Simulation summary

When MgCdTe2 (Pmmn) (4 + 4 superlattice) is calculated with r2SCAN meta-GGA, the volume is 27.3 Å³/atom.
We ran r2SCAN meta-GGA on ordered TlKSe0.5S0.5 (Pmc2_1) ((1+1) SL) and found that its volume is 31.9 Å³/atom.
We ran r2SCAN+rVV10 on V2CoIrNi2Si6 (Pc) (2 + 2 superlattice) and found that its volume is 13.6 Å³/atom.
In the lab, PdSe2 (Pbca) shows a volume of 21.20 Å³/atom (diffraction). When 1T-PdSe2 is calculated with DFT-LDA, the volume is 18.8 Å³/atom.
We ran rigid-ion Morse (force field) on BaSrO2 (P-6m2) (1 + 1 superlattice) and found that its volume is 18.9 Å³/atom.
We ran MACE-MPA-0 (machine-learned potential) on Ti2Ta2Ru2Co3Ni3 (R3m) (2 + 2 superlattice) and found that its volume is 13.4 Å³/atom.
We ran MACE-MPA-0 (machine-learned potential) on ordered YSn0.5Ge0.5 (Amm2) ((1+1) SL) and found that its volume is 25.4 Å³/atom.
When InTlNb6 (P-4m2) ((2+2) SL) is calculated with SevenNet-0 (machine-learned potential), the volume is 19.1 Å³/atom.
We ran PET-MAD-S 1.6 (machine-learned potential) on SrMg2Au (Cmcm) and found that its volume is 26.2 Å³/atom.
When ordered Ta0.5Nb0.5RuCoAl (P-4m2) ((2+2) SL) is calculated with r2SCAN meta-GGA, the volume is 14.0 Å³/atom.
We ran r2SCAN meta-GGA on ordered Mg0.5Cd0.5GeP2 (R3m) ((2+2) SL) and found that its volume is 22.8 Å³/atom.
When MAX-phase GaTi2N is calculated with DFT (PBEsol), the volume is 12.7 Å³/atom.